| Compound | Space group | System | Theory | Remark | Result | measured |
|---|---|---|---|---|---|---|
| rubidium niobate | P4mm, #99 | - | DFT (PBE) | doubtful | mean electron effective mass 0.50 m_e | - |
| tin antimonide | P6/mmm, #191 | 4 + 4 superlattice | DFT (PBEsol) | - | volume 27.4 Å³/atom | SnSb (Fm-3m): volume = 28.79 Å³/atom (diffraction) |
| Hf2GeSiO8 | I-4, #82 | - | MACE-MPA-0 (machine-learned potential) | - | formation energy -3.03 eV/atom | - |
| Bi2SeTe2 | - | sheet, two layers, parallel, Te over Bi | r2SCAN meta-GGA | - | ionization energy 5.30 eV | - |
| plumbous iodide | - | sheet | SCAN | - | ionization energy 6.65 eV | - |
| SnPb3Se4 | R3m, #160 | - | DFT (PBEsol) | - | density 7.811 g/cm³; mean distance to the nearest neighbour 2.942 Å; lattice constant a 8.599 Å; lattice constant c 10.52 Å; mean distance from Se to its 6 nearest neighbours 3.041 Å | - |
| Ba2TiRuO6 | P4/mmm, #123 | - | DFT (PBE) | doubtful: the k-mesh, or the interpolation on it, may be too coarse | net magnetic moment 0.10 μB/atom | - |
| Y2Te2Se | - | sheet, two layers, parallel, Te over Te | revPBE+D3(BJ)-ATM | - | ionization energy 5.57 eV | - |
| In2Al2SbAsP2 | Pmm2, #25 | 1 + 1 superlattice | DFT-LDA | - | formation energy -0.30 eV/atom | - |
| Ti2Mo2CN3 | P3m1, #156 | - | r2SCAN meta-GGA | - | calculated band gap 0.00 eV | - |
| TaNbN2 | P-3m1 | - | DFT (PBEsol) | - | volume 10.4 Å³/atom | - |
| HfTiBC | Pmc21, #26 | 1 + 1 superlattice | r²SCAN+rVV10 | - | calculated band gap 0.00 eV | - |